DFT results

formula, symmetry, system, method, remark, result, experiment
SrAuSb, P6_3/mmc, -, PET-OMat-S (machine-learned potential), -, lowest zone-center optical phonon frequency (negative if imaginary) 26.59 cm⁻¹, -
ZnIn2TiO6, R3, -4.5% uniaxial strain along [0001], r²SCAN, -, lowest zone-center optical phonon frequency (negative if imaginary) 123.1 cm⁻¹; average high-frequency dielectric constant 4.948; long-wavelength index of refraction (isotropic average) 2.224; birefringence (n_e − n_o) -0.149, -
InGaSbAs, P3m1, -, MACE-MPA-0 (machine-learned potential), -, lowest zone-center optical phonon frequency (negative if imaginary) 25.57 cm⁻¹, -
Zn6S3SeTe2, P3m1, -, PBEsol, -, "lowest zone-center optical phonon frequency (negative if imaginary) 30.36 cm⁻¹; lattice thermal conductivity (κ_xx + κ_yy + κ_zz)/3 at 300 K 7.427 W m-1 K-1; κ_lat ⊥ c at 300 K 8.442 W m-1 K-1; isotopically pure lattice thermal conductivity κ_pure at 300 K, averaged over x, y and z 7.655 W m-1 K-1", -
TiMoS3Se, P3m1, -, HSE06+D3(BJ), -, lowest zone-center optical phonon frequency (negative if imaginary) 38.31 cm⁻¹, -
LiH, R3m, -4.5% biaxial strain in the (0001) plane, PBEsol, -, lowest zone-center optical phonon frequency (negative if imaginary) 247.5 cm⁻¹; average high-frequency dielectric constant 4.508; long-wavelength index of refraction (isotropic average) 2.123; birefringence (n_e − n_o) 0.050, "unstrained LiH (Fm-3m): electronic permittivity = 3.6 (table mostly at 300 K), refractive index = 1.9 (prism indices at 436-589 nm extrapolated to infinite wavelength)"
Ti6In2N, P-3m1, -, PET-OMat-S (machine-learned potential), -, lowest zone-center optical phonon frequency (negative if imaginary) 98.76 cm⁻¹, -
Cu2MnSiS3Te, Cm, -, PET-OMat-S (machine-learned potential), not the ground state, lowest zone-center optical phonon frequency (negative if imaginary) 56.10 cm⁻¹, -
NiFe3, Pmmm, -, MACE-MPA-0 (machine-learned potential), doubtful: it relaxed to a cell whose proportions differ from the given one's by over 8%, lowest zone-center optical phonon frequency (negative if imaginary) 109.4 cm⁻¹, -
Si3C, Imm2, -, GFN1-xTB (tight binding), -, lowest zone-center optical phonon frequency (negative if imaginary) 86.85 cm⁻¹, -
BaAuCu, P-6m2, -, vdW-DF2, -, lowest zone-center optical phonon frequency (negative if imaginary) 54.17 cm⁻¹, -
TiNbWAl9, Fmm2, -, PET-OMAD-S (machine-learned potential), -, lowest zone-center optical phonon frequency (negative if imaginary) 79.10 cm⁻¹, -